First-principles data

crystal & symmetry & case & theory & remark & result & experimental value \\
\hline
hexagonal Ge1 Si1 & P6$_{3}$/mmc, No. 194 & +2.4% uniaxial strain along [11-20] & GFN1-xTB (tight binding) & without LO-TO splitting & ω$_{max}$(Γ) 387 1/cm & Si0.5Ge0.5 (diamond-type random alloy, Fd-3m): highest zone-centre phonon = 490 cm⁻¹ (film, 300 K, Raman scattering) \\
orthorhombic C14 Ge1 Si1 & Imm2, No. 44 & -1.5% biaxial strain in the (001) plane & DFT-PBE & - & ⟨σ$_{∥}$⟩ (tension positive) -12.08 GPa & - \\
tetragonal Ge2 Si1 Sn1 & P$\bar{4}$m2, No. 115 & - & DFT-PBE & - & elastic modulus C$_{44}$ 46.89 GPa; isotropic Poisson ratio (VRH) 0.226; Vickers hardness predicted by an empirical model 5.781 GPa; polycrystalline longitudinal sound velocity 4.785 km/s; S-wave velocity of the polycrystalline material 2.846 km/s; Debye characteristic temperature from elastic data 318.1 K & - \\
trigonal B1 In2 O1 V4 & P$\bar{3}$m1, No. 164 & - & DFT-PBEsol & - & electronic DOS g(E$_{F}$) 0.722 states/eV per atom & - \\
PbO (plumbous oxide) & - & two-dimensional structure, +3% uniaxial strain in its plane, at right angles to a shortest lattice vector, other dimensions held & DFT-PBE & - & ΔE vs. the undeformed cell 2.309 meV/atom; uniaxial stress (tension positive) 0.734 N/m & - \\
delafossite copper indium oxide & - & +1.5% biaxial strain in the (0001) plane & PET-OMAD-S (machine-learned potential) & without LO-TO splitting & ω$_{max}$(Γ) 646 1/cm & unstrained CuInO2 (3-layer polytype, R-3m): highest zone-centre phonon = 678 cm⁻¹ (powder, Raman) \\
Mg4SSeTe2 & R3m & - & MACE-MPA-0 (machine-learned potential) & without LO-TO splitting & ω$_{max}$(Γ) 342 1/cm & - \\
trigonal Al2 C4 Ta5 Ti1 & P3m1, No. 156 & -0.8% uniaxial strain along [11-20] & DFT (LDA) & - & cell length a 3.070 angstrom; cell length c 18.84 angstrom; ρ 11.45 g/cm3; average nearest-neighbor distance 2.256 angstrom; shortest Ti–neighbor distance in the first coordination shell 2.073 angstrom; maximum distance from Ti to its first-shell neighbors 2.080 angstrom & - \\
wurtzite aluminium antimonide & P6$_{3}$mc, No. 186 & - & DFT-r2SCAN & without LO-TO splitting & ω$_{max}$(Γ) 323 1/cm & AlSb (F-43m): highest zone-centre phonon = 319 cm⁻¹ (infrared reststrahlen reflectivity) \\
hexagonal Hf1 Zr1 & P$\bar{6}$m2, No. 187 & - & DFT-r2SCAN & - & volume per atom 22.8 Å3/atom & - \\
tetragonal Ga2 In1 P3 & I$\bar{4}$m2, No. 119 & - & GFN1-xTB (tight binding) & - & incompressibility 72 GPa & - \\
B20 cobalt monosilicide & - & +1% biaxial strain in the (001) plane, other dimensions held & PET-OMat-S (machine-learned potential) & without LO-TO splitting & ω$_{max}$(Γ) 414 1/cm & unstrained CoSi (B20 cubic, P213): highest zone-centre phonon = 423.4 cm⁻¹ (single crystal, 40 K, inelastic neutron scattering) \\